{"compound": "TiAgIn", "space_group": "#194", "method": "r2SCAN", "average volume per atom [A^3/atom]": 19}
{"compound": "Ag6In", "space_group": "#12", "system": "in the Ag6Al lattice", "method": "LDA", "mean density of states in a window of roughly ±0.2 eV centred on EF [states/eV per atom]": 0.275}
{"compound": "V2Se5", "space_group": "#11", "method": "r²SCAN+D3(BJ)", "average volume per atom [A^3/atom]": 23}
{"compound": "Ni5Al3", "space_group": "Im-3m", "method": "HSE06", "wavenumber of the lowest-lying optical phonon at the Brillouin zone centre (negative if imaginary) [cm⁻¹]": -44.54}
{"compound": "BeHg4Se5", "space_group": "#82", "system": "-1% isotropic strain within the (001) plane", "method": "LDA", "calculated E_gap [eV]": 0.0}
{"compound": "SiO2", "space_group": "#182", "system": "+0.8% uniaxial strain parallel to [0001]", "method": "HSE06", "average volume per atom [A^3/atom]": 16, "measured": "unstrained SiO2 (P3121): volume 12.58 Å³/atom (diffraction)"}
{"compound": "ScTiP2", "space_group": "P4/mmm", "method": "SevenNet-0 (machine-learned potential)", "remark": "without LO-TO splitting", "highest-frequency Γ mode without LO–TO splitting [cm⁻¹]": 334}
{"compound": "half-Heusler TaPtGa", "method": "vdW-DF3-opt1", "E_form [eV atom⁻¹]": -0.6}